DFT-PBEsol run on WMoTe2Se2, sheet finished: electron affinity = 3.62 eV
DFT (LDA) run on HfSSe in C2/m, sheet, 5 layers thick finished: electron affinity = 5.42 eV
revPBE run on MgZnO2 in P3m1, (11-20) surface, 9.8 Å film finished: electron affinity = 3.46 eV
HSE06@PBE run on BiSbSe3 in R3m, sheet, number of layers: 1 (remark: doubtful) finished: electron affinity = 4.69 eV
PW91 run on Sb2SeTe2, sheet (remark: doubtful) finished: electron affinity = 4.34 eV
DFT-PBE run on C (carbon), substitutional oxygen in a sheet, 1 in every 32 substituted finished: electron affinity = 3.50 eV
DFT-HSE06 run on PbSeSnTe (100) in P4/nmm, slab thickness = 4.4 Å finished: electron affinity = 3.33 eV
DFT-HSE06 run on BiSb3Se2Te4 in Cm, sheet, number of layers: 1 finished: electron affinity = 4.18 eV
AM05 run on Cd3Zn2S3Se2 in R3m, (11-20) surface, 4.0 Å film finished: electron affinity = 3.42 eV
DFT (LDA) run on rhombohedral sodium niobate (11-20) in R3c, slab thickness = 5.4 Å finished: electron affinity = 2.54 eV
DFT-PBE run on AlInPSb (11-20) in R3m, slab thickness = 6.5 Å finished: electron affinity = 4.63 eV
HSE06@PBE run on GeSeSn2Te2 (11-20) in P3m1, slab thickness = 6.5 Å finished: electron affinity = 4.01 eV
DFT (LDA) run on HfO4W (001) in P21/c, slab thickness = 5.1 Å finished: electron affinity = 3.84 eV
PBE+D3(BJ) run on Pd3P2S8 (palladium thiophosphate) in P-3m1, sheet, 3 layers thick finished: electron affinity = 4.72 eV
HSE06@PBE run on cubic cadmium fluoride (111), slab thickness = 19.0 Å finished: electron affinity = 4.94 eV; vs experimental value: CdF2 (fluorite, Fm-3m): electron affinity = 4 eV (single crystal, photoemission yield)
PBE+D3(BJ) run on α-cristobalite silica (001) in P41212, slab thickness = 8.8 Å finished: electron affinity = 4.35 eV; vs experimental value: SiO2 (phase not stated): electron affinity = 0.9 eV
DFT-PBE run on AuKNa2O2 (001) in Pnnm, slab thickness = 5.9 Å finished: electron affinity = 2.25 eV
vdW-DF2 run on Mo3S4Se2, neutral sulfur antisite on the selenium site in a sheet, simulation box of 36 atoms (remark: doubtful) finished: electron affinity = 4.38 eV
HSE06@PBE run on rhombohedral GeSe in R3m, (11-20) surface, 15.7 Å film finished: electron affinity = 4.05 eV; vs experimental value: GeSe (Pnma): electron affinity = 4.27 eV (ionisation energy less the band gap)
DFT (LDA) run on Ge2SSe in Pmc21, sheet, 3 layers (remark: doubtful) finished: electron affinity = 3.97 eV
PBE+D3 run on chalcopyrite CuInSe2 in I-42d, (110) surface, 8.2 Å film finished: electron affinity = 4.32 eV; vs experimental value: CuInSe2 (I-42d): electron affinity = 4.6 eV
DFT-PBEsol run on In2TaNbP4Br4, sheet (remark: doubtful) finished: electron affinity = 5.49 eV
DFT-HSE06 run on BN (boron nitride), sheet finished: electron affinity = 0.95 eV
DFT-r2SCAN run on Na3YCl6 (sodium yttrium chloride) in R-3, (11-20) face, slab thickness = 10.5 Å finished: electron affinity = 2.29 eV